Calculated properties

Experimentally, KLaS2 (R-3m) has a band gap of 3.82 eV (doped, band edge in photoluminescence excitation). Within HSE06, KLaS2 (potassium lanthanum sulfide) (space group R-3m) is found to have a calculated minimum vertical gap between the valence and conduction bands of 3.83 eV, a calculated SOC-corrected band gap of 3.48 eV, a volumetric mass density of 3.45 g/cm^3 and an E_compound − E_competing phases of -129 meV/atom.
Within r²SCAN, barium dissolved at low concentration in ScGe2 (scandium germanide) (space group Cmcm) is found to have a solution enthalpy ΔH_sol of barium of 1.07 eV, a solution energy of Ba referenced to its chemical potential at saturation of 2.96 eV, a volume change per Ba solute atom of 36.7 Å³ and an E_bind(Ba–vac) of 1.20 eV.
Within HSE06, Bi2Sn2Te5 (bismuth tin telluride) (space group P-3m1) is found to have a calculated VBM–CBM gap of 0.7 eV.
Within r2SCAN, against HSE06's band edges, fluorine in an interstitial position in Cd2Ge2AsP3 (space group C2) is found to have a donor CTL below the CB minimum of 0.88 eV, an acceptor level above the VBM of 0.47 eV and a depth of the defect's deepest level from the nearer band edge of 0.47 eV.